Simulation summary

- trigonal Sn₂NiF₆ (101̄0) in No. 147, 5.1 Å thick film: PBEsol+U maximum site-projected spin moment 1.827 μ_B
- tetragonal DyAgTe₂ in No. 113: N12-SX maximum site-projected spin moment 4.965 μ_B
- rhombohedral YTiO₃ in No. 161: HSEsol maximum site-projected spin moment 0.714 μ_B, ΔH_mix relative to Ti₂O₃ (R3̄c) and Y₂O₃ (R3̄c) -23.60 meV atom⁻¹ [lab value: YTiO3 (Pnma): ordered moment 0.753 μB (for Ti, 2 K, neutron powder diffraction)]
- Mn2Ni3 in C2/m: r2SCAN meta-GGA maximum site-projected spin moment 2.401 μ_B
- scheelite-type HoVO₄ (0 0 1), 5.5 Å thick film: GGA-PBEsol maximum site-projected spin moment 3.836 μ_B
- monoclinic TiAl₂Cl₈ in No. 15: r²SCAN+D3(BJ)-ATM maximum site-projected spin moment 1.641 μ_B
- monoclinic EuI₂: HISS maximum site-projected spin moment 6.982 μ_B
- monoclinic CsCrTe₂ in No. 12: vdW-DF-cx maximum site-projected spin moment 3.240 μ_B
- cubic Cs₂CaMnF₆ in No. 225: r²SCAN-L maximum site-projected spin moment 4.609 μ_B
- MnBiS2Br in C2/m: DFT-LDA (remark: not the ground state) maximum site-projected spin moment 4.266 μ_B
- A-Gd₂O₃ (112̄0), 3.7 Å thick film: HSE06 hybrid DFT maximum site-projected spin moment 6.881 μ_B
- trigonal KAgOsCl₆ in No. 149: GGA-PBEsol maximum site-projected spin moment 1.129 μ_B
- tetragonal WCoPt₂ (1 0 0) in No. 139, 5.7 Å thick film: BEEF-vdW maximum site-projected spin moment 1.796 μ_B
- monoclinic CuSO₄ in No. 11, sheet, N = 2 layers: r²SCAN+D4 (remark: not the ground state) maximum site-projected spin moment 0.671 μ_B
- orthorhombic InAl₇As₈ in No. 25, V_As⁰ defect (site 2 of 6), 32 atoms per supercell: GGA-PBEsol maximum site-projected spin moment 0.069 μ_B
- tetragonal CrSnO₄ (1 0 0) in No. 119, 3.8 Å thick film: BEEF-vdW maximum site-projected spin moment 1.864 μ_B
- rhombohedral MgMnC₂O₆ in No. 148: mBEEF maximum site-projected spin moment 4.614 μ_B
- monoclinic Cs₄Fe₂O₅ in No. 15: r²SCAN+rVV10 (remark: not the ground state) maximum site-projected spin moment 3.728 μ_B
- Ca2Ga2O5 in Ima2, C substituting for O (4-fold site), 1 in 20: HSE06 hybrid DFT (remark: doubtful: two programs disagree under PBEsol) maximum site-projected spin moment 1.099 μ_B
- orthorhombic V₂TiO₅ in No. 63: HSE12 maximum site-projected spin moment 1.641 μ_B
- orthorhombic MoPO₄ in No. 63: N12 (remark: not the ground state; doubtful: the moment doesn't fit the electron count, so bands are partly filled on this k-mesh) maximum site-projected spin moment 2.483 μ_B
- orthorhombic AgMnZrS₄ in No. 74: DFT-LDA (remark: not the ground state) maximum site-projected spin moment 3.741 μ_B
- FeCo3Ni3 in P63/m, (0001) surface, 10.0 Å film: GGA-PBEsol maximum site-projected spin moment 2.866 μ_B
- CsMnF4 in P4/n: r2SCAN meta-GGA maximum site-projected spin moment 3.434 μ_B [lab value: ordered moment 4 μB (for Mn, 2.2 K, neutron powder diffraction)]